formula & symmetry & case & observed & functional & result \\
\hline
MoTeS$_4$ & P2/m & (100) in-plane biaxial strain of +3% & - & OFR2 & density of states within about 0.2 eV of the Fermi energy 0.222 states/eV per atom; spin polarization near the Fermi level 98.97 %; largest on-site spin moment 1.818 μB \\
Mg$_2$YSi$_2$ & P4/mmm & (001) in-plane biaxial strain of -1.6% & - & PBEsol & density of states within about 0.2 eV of the Fermi energy 0.383 states/eV per atom; strain energy per atom 4.933 meV per atom; avg. in-plane stress (+ = tension) -2.500 GPa \\
Ni$_3$Cu$_2$ & R$\bar{3}$m & at 8 GPa & - & r²SCAN+rVV10 & density of states within about 0.2 eV of the Fermi energy 0.936 states/eV per atom; spin polarization near the Fermi level -62.91 %; largest on-site spin moment 0.633 μB \\
BaAgSi & P6$_3$/mmc & - & - & BLYP & density of states within about 0.2 eV of the Fermi energy 0.942 states/eV per atom \\
FePdCu2 & P4mm & -1% uniaxial strain along [100] & - & MGGAC & density of states within about 0.2 eV of the Fermi energy 0.510 states/eV per atom; mean magnitude of the group velocity on the Fermi surface 4.909 10⁵ m/s; spin polarization near the Fermi level -43.24 %; largest on-site spin moment 3.184 μB \\
LaPdTe & P$\bar{6}$m2 & - & - & HSE06 & density of states within about 0.2 eV of the Fermi energy 0.647 states/eV per atom; mean magnitude of the group velocity on the Fermi surface 4.038 10⁵ m/s; Voigt–Reuss–Hill shear modulus 40.49 GPa; VRH Young's modulus 104.5 GPa; C11 159.7 GPa; C12 86.82 GPa \\
Al$_5$N$_2$AsSb$_2$ & R3m & - & - & v2-sregTM & density of states within about 0.2 eV of the Fermi energy 0.299 states/eV per atom \\
Sn$_2$TiSe$_4$Te$_2$ & C2/m & at 4.5 GPa & - & r²SCAN+D3(BJ) & density of states within about 0.2 eV of the Fermi energy 0.325 states/eV per atom \\
Rh$_3$Sb & I4/mmm & - & - & PBEsol & density of states within about 0.2 eV of the Fermi energy 1.397 states/eV per atom; mean magnitude of the group velocity on the Fermi surface 2.345 10⁵ m/s; Voigt–Reuss–Hill shear modulus 74.28 GPa; VRH Young's modulus 201.6 GPa; C11 297.4 GPa; C12 207.7 GPa \\
TaCoIr$_2$ & I$\bar{4}$m2 & - & - & rev-vdW-DF2 & density of states within about 0.2 eV of the Fermi energy 0.948 states/eV per atom; mean magnitude of the group velocity on the Fermi surface 2.623 10⁵ m/s \\
Cu3Au-type ZrPt$_3$ & - & - & - & BEEF-vdW & density of states within about 0.2 eV of the Fermi energy 0.212 states/eV per atom; mean magnitude of the group velocity on the Fermi surface 3.332 10⁵ m/s \\
Mn$_3$Ga & Fm$\bar{3}$m & - & Mn3Ga (I4/mmm): ordered moment = 2 μB (powder, for Mn, neutron diffraction) & r2SCAN & density of states within about 0.2 eV of the Fermi energy 0.597 states/eV per atom; mean magnitude of the group velocity on the Fermi surface 3.863 10⁵ m/s; spin polarization near the Fermi level -9.99 %; largest on-site spin moment 3.878 μB \\